* Mn$_{2}$Mo$_{3}$O$_{8}$ (No. 186): r²SCAN phonon mean free path at 50% cumulative lattice thermal conductivity at room temperature (BTE, r2SCAN) 71.8 nm, relative weight of four-phonon processes in the scattering of heat-conducting phonons at room temperature (r2SCAN Boltzmann transport) 2.9 %
* Zn$_{2}$Si$_{2}$AsP$_{3}$ (No. 5), temperature: 600, bands: hse06, carriers: holes, doping: 19: AMSET without the carriers' screening of phonons (r2SCAN's bands fitted to HSE06's, without spin-orbit coupling) S (AMSET, p = 10¹⁹ cm⁻³, T = 600 K) 406 μV K⁻¹, AMSET best-axis power factor S²σ at optimal hole doping at 600 K 53.6 μW/(cm K²), p-type power factor anisotropy at 600 K (AMSET, best-axis peak over worst-axis value at the same doping) 1.2
* Tl$_{2}$SeBr$_{6}$ (No. 87): HSEsol theoretical smallest direct gap 2.73 eV, theoretical band gap in the presence of spin-orbit coupling 2.36 eV, crystallographic density D$_{x}$ 5.93 g cm⁻³, formation energy with respect to competing phases 7 meV atom⁻¹
* Ba2CdGe2O7 (P-421m): r²SCAN κ$_{ph}$,a (300 K, r2SCAN BTE) 1.39 W/m·K, r2SCAN lattice thermal conductivity κ$_{L}$ in the b direction at room temperature from the phonon Boltzmann equation 1.39 W/m·K, lattice contribution to the c-axis thermal conductivity at room temperature from Boltzmann transport theory at the r2SCAN level 1.15 W/m·K, phonon mean free path at 50% cumulative lattice thermal conductivity at room temperature (BTE, r2SCAN) 17.6 nm, isotope-pure κ$_{ph}$ at room temperature, averaged over directions (BTE, r2SCAN) 1.31 W/m·K, relative weight of four-phonon processes in the scattering of heat-conducting phonons at room temperature (r2SCAN Boltzmann transport) 14.9 %
* β-NaFeO2-type MgSiN$_{2}$: r2SCAN+rVV10 κ$_{ph}$,a (300 K, r2SCAN BTE) 54.50 W/m·K, r2SCAN lattice thermal conductivity κ$_{L}$ in the b direction at room temperature from the phonon Boltzmann equation 62.61 W/m·K, lattice contribution to the c-axis thermal conductivity at room temperature from Boltzmann transport theory at the r2SCAN level 61.64 W/m·K, phonon mean free path at 50% cumulative lattice thermal conductivity at room temperature (BTE, r2SCAN) 220.6 nm, isotope-pure κ$_{ph}$ at room temperature, averaged over directions (BTE, r2SCAN) 62.41 W/m·K, relative weight of four-phonon processes in the scattering of heat-conducting phonons at room temperature (r2SCAN Boltzmann transport) 2.2 % [experiment: thermal conductivity 23 W/(m K) (polycrystal, 300 K), thermal conductivity 21.9 W/(m K) (ceramic)]
* Zn$_{4}$CoO$_{5}$ (No. 156): r2SCAN+U crystallographic density D$_{x}$ 5.61 g cm⁻³, formation energy with respect to competing phases 2 meV atom⁻¹
* Ti2NbPd (Fm-3m): r2SCAN+rVV10 mean atomic volume 15.8 Å³/atom
* Ca$_{5}$VO$_{6}$ (No. 12): HSE06, on the structure from r2SCAN electronic contribution to the dielectric constant 3.67
* Ho5SiSe5 (C2/m): r²SCAN mean atomic volume 25.6 Å³/atom
* Zn$_{3}$Mn$_{9}$O$_{16}$ (No. 115): HSE06 theoretical band gap 2.81 eV
* SbSiTe3 (No. 148): Meep, on r2SCAN with the gap of HSE06 efficiency of one zone of a flat lens at a wavelength of 365 nm 16.4 %
* CaV$_{3}$O$_{8}$ (No. 11), temperature: 300: Boltzmann equation in PET-OMat, on a structure that the potential relaxed and DFT didn't avg. phonon linewidth/frequency (300 K, BTE, ML potential) 5.57 %, off-diagonal fraction κ$_{OD}$/κ$_{L}$ at room temperature (phonon Boltzmann transport, MLFF) 26.42 %, relative contribution of four-phonon processes to the scattering of heat-carrying modes at room temperature, from the Boltzmann transport equation with a machine-learned potential 11.7 %, cutoff MFP giving half of the total lattice thermal conductivity at room temperature by the BTE with a machine-learned force field 4.3 nm
* Ni$_{4}$Si (No. 87): r²SCAN twice the first moment of the Eliashberg function α²F(ω) in r2SCAN 110 meV², ω$_{log}$ (r2SCAN) 22.0 meV
* ordered Mg$_{0.25}$Zn$_{0.75}$Se (No. 121), (103) face: r2SCAN+rVV10 surface energy per unit area 0.70 J/m^2
* NiAuF$_{6}$ (No. 2): r²SCAN phonon mean free path at 50% cumulative lattice thermal conductivity at room temperature (BTE, r2SCAN) 27.0 nm, relative weight of four-phonon processes in the scattering of heat-conducting phonons at room temperature (r2SCAN Boltzmann transport) 7.1 %
* Mo$_{5}$B$_{3}$ (No. 140): r²SCAN current spin polarization P (majority minus minority) 0.00 %, ħω_p (minimum over directions) 5.37 eV, largest principal value of the plasma frequency tensor 5.96 eV, electron mean free path–resistivity product λρ_0 9.0 10⁻¹⁶ Ω m², ρ × λ (best axis) 8.2 10⁻¹⁶ Ω m², resistivity scaling figure of merit ρ$_{0}$ × λ (worst axis) 9.4 10⁻¹⁶ Ω m²